BLYP gives Mo7CrN8 [P3m1] a computed band-gap energy of 0.00 eV.
HSE06@PBE predicts that tetragonal ordered Mg0.5Zn0.5F2 [I4_1/amd] has a computed band-gap energy of 6.57 eV.
GW (G₀W₀@PBE) predicts that stishovite (silicon dioxide) (under 6 GPa) has a computed band-gap energy of 8.15 eV. In the lab, SiO2 (P42/mnm) at ambient pressure shows an optical gap of 8.75 eV (single crystal, 290 K, optical absorption threshold).
HSE06@PBE gives MgS [P3m1] (+2% biaxial strain in the (0001) plane, other dimensions held) a computed band-gap energy of 4.08 eV.
r²SCAN predicts that hexagonal lanthana (La2O3) [P6/mmm] (under biaxial strain of +2% in the (0001) plane, other dimensions fixed) has a computed band-gap energy of 2.08 eV. As measured, unstrained La2O3 (P-3m1) has a band gap of 5.5 eV (optical edge).
GGA-PBE predicts that monoclinic La3LuO6 [Cm] has a computed band-gap energy of 3.92 eV.
GGA-PBEsol gives Cd4CoSe5 [R3m] (at 2 GPa) a computed band-gap energy of 0.00 eV.
HSE gives Ge3Si [C2/m] a computed band-gap energy of 1.00 eV.
GGA-PBEsol gives hexagonal Ti3Co3Ge2Si [P-6] (uniaxial [1-100] strain of +3.6%, laterally clamped) a computed band-gap energy of 0.00 eV.
GGA-PBEsol gives monoclinic TiNiGeSi [Pm] a computed band-gap energy of 0.00 eV.
r²SCAN gives tetragonal Pb2RuZrO6 [I4/m] a computed band-gap energy of 0.00 eV.
HSE06@PBE gives monoclinic ZrSi2O6 [C2] (uniaxial [100] strain of +2%, laterally clamped) a computed band-gap energy of 6.78 eV.
GLLB-SC predicts that rock salt calcium sulphide [Fm-3m] has a computed band-gap energy of 4.72 eV. When it is measured, the band gap is 4.4 eV.
GGA-PBEsol gives monoclinic ordered Mg0.75Cd0.25O [Cm] a computed band-gap energy of 1.35 eV.
GW (G₀W₀@PBE) predicts that B1 zinc(II) oxide has a computed band-gap energy of 2.16 eV. Experiment gives ZnO (P63mc) a band gap of 3.2 eV (bulk).
PBE+D3 predicts that monoclinic In3Al2GaP3As3 [Cm] (-1% axial strain in the [001] direction) has a computed band-gap energy of 1.06 eV.